First-principles data

HSE06@PBE predicts that InPS2Te2 (C2) has a calculated band gap of 0.94 eV. GGA-PBEsol gives Pd4InGe (P-6m2) a calculated band gap of 0.00 eV. GW (G₀W₀@PBE) gives HfO2 (P42/nmc) (+1.6% uniaxial strain along [100]) a calculated band gap of 6.08 eV. In the lab, unstrained HfO2 (phase not stated) shows a band gap of 5.5 eV. HSE06@PBE gives 3C-SiC (F-43m) (+1% biaxial strain in the (111) plane, other dimensions held) a calculated band gap of 2.22 eV. When unstrained SiC (3C, zincblende, F-43m) is measured, the band gap is 2.4 eV (298 K). WC gives ordered Mg0.25Cd0.75Se (Amm2) (on the lattice of MgCd3S4) a calculated band gap of 1.38 eV. DFT-LDA gives Ba2ZrSnO6 (Fm-3m) a calculated band gap of 4.43 eV. Experimentally, BaZr0.5Sn0.5O3 (alloy, Pm-3m) has a band gap of 4.2 eV (UV-vis diffuse reflectance at room temperature). PBEsol0 gives ordered Cd0.25Hg0.25Zn0.5S (P3m1) (-1.2% biaxial strain in the (0001) plane) a calculated band gap of 2.16 eV. GW (G₀W₀@PBE) predicts that LiCaP (P-62m) (+2% biaxial strain in the (0001) plane, other dimensions held) has a calculated band gap of 2.57 eV. PBE0@PBE gives Ba2LaSbO6 (R-3) a calculated band gap of 6.32 eV. r²SCAN gives Ti8CN3 (C222) (+1.2% biaxial strain in the (001) plane) a calculated band gap of 0.00 eV. SCAN predicts that ordered In0.875Ga0.125P0.75As0.25 (Pm) has a calculated band gap of 0.88 eV. SCAN gives ordered Hf0.5Zr0.5SiO4 (Pm) a calculated band gap of 4.77 eV. HSEsol predicts that ordered Hf0.75Ti0.25Se2 (P-4m2) has a calculated band gap of 0.70 eV. DFT-LDA predicts that HfTa (R-3m) (on the lattice of TiTa) has a calculated band gap of 0.00 eV. HSE06@PBE predicts that ordered W0.25Mo0.75O2 (Pmm2) has a calculated band gap of 1.28 eV. SCAN predicts that β-NaHSO4 has a calculated band gap of 6.43 eV. GGA-PBE predicts that NbMoSi (P-62m) has a calculated band gap of 0.00 eV. DFT-LDA gives Ge7Si (Pmm2) a calculated band gap of 0.34 eV. SCAN gives Y3GaN4 (R-3m) (on the lattice of Y3ScN4) a calculated band gap of 1.17 eV. DFT-LDA predicts that Ga3Al (I4/mmm) (at 8 GPa) has a calculated band gap of 0.00 eV. SCAN gives ScGa3O6 (Cm) a calculated band gap of 3.41 eV. GGA-PBEsol predicts that HfWCoSi2 (I-4m2) (+1.5% biaxial strain in the (001) plane) has a calculated band gap of 0.00 eV. DFT-LDA gives AgCuCr2O4 (C2/m) a calculated band gap of 0.45 eV. HSE06@PBE predicts that ordered Si0.5Ge2.5N4 (Pm) (+3% biaxial strain in the (001) plane, other dimensions held) has a calculated band gap of 3.27 eV.